Computed values

Calculations on α-PbF2 [Pnma] (+1% biaxial strain in the (010) plane) with DFT (PBEsol) yield a cell parameter a of 6.472 angstrom, a b-axis length of 3.833 angstrom, a c-axis lattice parameter of 7.740 angstrom, a mass per unit volume of 8.482 g/cm^3, a mean nearest-neighbour distance of 2.423 angstrom and a shortest Pb–neighbor distance in the first coordination shell of 2.410 angstrom. Experiment gives PbF2 (Pnma) a = 6.427, b = 3.891, c = 7.636 Å (diffraction, on the paper's own axes). Experiment gives unstrained PbF2 (orthorhombic, Pnma) a density of 8240 kg/m³ (298 K).
Calculations on Ge2SSe [Pmn21] (under biaxial strain of -0.5% in the (010) plane) with rev-vdW-DF2 yield a calculated smallest valence-to-conduction band gap at the same k-point of 0.997 eV. In the lab, unstrained Ge2SSe (alloy, Pnma) shows a smallest direct gap of 1.38 eV (polarised absorption and photoreflectance).
Calculations on Mg2ZnO3 [P-3m1] (+1.6% uniaxial strain along [1-100]) with r2SCAN meta-GGA yield a V/N of 9.5 Å³/atom.
With vdW-DF-C09, we obtain for Ti6AgAu intermetallic [I4/mmm] a calculated band gap of 0.00 eV.
With HSE06@PBE, we obtain for Nb2O5 (niobium oxide) [Pmmn] a calculated smallest valence-to-conduction band gap at the same k-point of 4.788 eV. As measured, Nb2O5 (orthorhombic T-phase, Pbam) has a band gap of 3.42 eV (powder, UV-vis spectroscopy).
Calculations on WMoPtSi3 (tungsten molybdenum platinum silicide) [Amm2] (same cell size and shape as WMoGeSi3) with TPSS yield an electronic density of states near the Fermi level (within about 0.2 eV) of 0.710 states/eV per atom.
Calculations on a nanosheet of Sn4Se3STe4 (both in-plane lattice constants changed by +2%) with DFT (PBE) (remark: doubtful) yield an electron affinity χ of 6.01 eV.
Calculations on KZnBi [P4/nmm] with SevenNet-0 (machine-learned potential) (remark: without LO-TO splitting) yield a maximum zone-center phonon frequency (no LO-TO splitting) of 140 cm-1.
With r2SCAN meta-GGA, we obtain for a sheet of BiAs3Se3Te3 an E_f of -0.07 eV per atom.
Calculations on AlInO3 (aluminum indium oxide) [R-3c] (under biaxial strain of +2% in the (0001) plane) with MACE-MPA-0 (machine-learned potential) yield a strain energy of 11.56 meV/atom and an average in-plane stress (σ_xx + σ_yy)/2 (tensile > 0) of 8.766 GPa.
With MACE-MPA-0 (machine-learned potential), we obtain for Bi2FeScO6 (bismuth iron scandium oxide) [R3] a polycrystalline shear modulus in the Voigt-Reuss-Hill approximation of 42.57 GPa, a polycrystalline Young's modulus (Hill) of 112.7 GPa, a stiffness matrix element C11 of 199.4 GPa, a stiffness matrix element C12 of 106.8 GPa, a stiffness matrix element C13 of 53.90 GPa and a stiffness matrix element C33 of 154.5 GPa.
With DFT (PBEsol), we obtain for ZrNbO4 (zirconium niobium oxide) [P21] a V/N of 11.1 Å³/atom.
Calculations on hexagonal GaN with PBE+D3 yield a calculated smallest valence-to-conduction band gap at the same k-point of 1.748 eV. In the lab, it shows a band gap of 3.34 eV.
Calculations on chalcopyrite ZnGeP2 (uniaxially strained by +0.5% along [001]) with PET-OMat-S (machine-learned potential) yield a V/N of 20.5 Å³/atom. In experiments on unstrained ZnGeP2 (I-42d), the volume is 20.05 Å³/atom (diffraction).
Calculations on a nanosheet of ZrNCl (in-plane uniaxial ε = +1.5%, ⊥ shortest lattice translation, other dimensions kept constant) with PBE0@PBE yield a VBM depth below vacuum of 7.79 eV.
With DFT (PBE), we obtain for VTaO4 [Cmc21] (remark: not the ground state) a mass per unit volume of 6.738 g/cm^3, a mean nearest-neighbour distance of 1.932 angstrom, a cell parameter a of 3.573 angstrom, a b-axis length of 16.25 angstrom, a c-axis lattice parameter of 5.022 angstrom and a ⟨d⟩ from the V site to its 7 NNs of 2.168 angstrom.